With one-shot HSE06 on r2SCAN+rVV10 orbitals and geometries, we obtain for an m-HfO2 (001) slab in vacuum (P21/c, 2 cation layers) (F substituted for O at 2 F per O, 2 O replaced per 26 Å² on each face) (remark: not checked against measurements; the k-mesh can miss a band edge) a bulk-referenced electron affinity (average of the two surfaces) of 4.63 eV. Calculations on an In atom (bonded to 6 O; 3.77 Å from the defect) at an O vacancy (charge 0; the missing O was bonded to 1 In, 1 Ga and 2 Zn; nearest metals In at 1.7 Å, Ga at 1.7 Å, Zn at 2.4 Å, Zn at 2.8 Å and In at 3.6 Å) in amorphous InGaZnO4 with LAK on r2SCAN geometries (remark: such values missed their lab check, which had only other elements; a learned potential made the glass) yield an indium-115 quadrupolar coupling C_Q of -173 MHz. With PBE0-D3(BJ), we obtain for the gas-phase reaction TiCl4(NH2Me) → TiCl4 + MeNH2 (remark: not checked against measurements) a bond dissociation enthalpy, ΔH_298 of 79.4 kJ mol⁻¹ and an entropy of reaction at 298 K and 1 bar of 153 J/(mol K). Calculations on the gas-phase reaction Al(N(CH3)2)2Cp → Al(N(CH3)2)Cp + N(CH3)2 with r2SCAN+rVV10//PBE0-D3(BJ) (remark: not checked against measurements) yield a ΔH_298K of reaction of 323.3 kJ mol⁻¹. As measured, Co6Ge6Li (P6/mmm) has a = 5.048, c = 7.729 Å (diffraction). Calculations on Co6Ge6Li (P6/mmm, no. 191) with r²SCAN yield a lattice constant a of 5.005 angstrom and a lattice parameter c of 7.553 angstrom. With HSE06 ΔSCF on r2SCAN geometries, we obtain for Al on Ga's site next to Si on Ga's site in beta-Ga2O3 (C2/m) (charge +1, on the Ga site with 6 O at 1.94 to 2.07 Å and the Ga site with 4 O at 1.84 to 1.87 Å, atom: Al with 6 O at 1.87 to 2.00 Å, part of the defect) (remark: such values missed their lab check, which had only other elements) an Al 2p binding energy minus that of aluminum substituting for gallium in charge state 0 of 0.39 eV. Calculations on an O atom (bonded to 2 Ga and 2 Zn; 2.67 Å from the defect) at an O vacancy holding one H (charge +1; as H on metal; the missing O was bonded to 3 Ga and 1 Zn; nearest metals Ga at 1.8 Å, Ga at 2.2 Å, Ga at 2.3 Å, Zn at 2.3 Å and Ga at 2.9 Å) in amorphous In-Ga-Zn oxide (In:Ga:Zn = 1:3:2) with HSE06 on r2SCAN geometries (remark: such values missed their lab check; a learned potential made the glass) yield a nuclear quadrupole coupling constant C_Q of ¹⁷O of 2.86 MHz. With r²SCAN, we obtain for an O vacancy close to the interface between Al2O3 and 4H-SiC(0001) (Si-face (0001) 4H-SiC/a-Al2O3 interface 1, site 3.4 Å into the Al2O3, bonded to 3 Al) (remark: one site in one model; includes a wider rearrangement of the stack; not converged with the cell's size; a lower structure may be missing; the same calculation in HSE06 missed its lab check) an effective electron correlation energy, U_eff, of the defect in charge state +1 of -1.72 eV.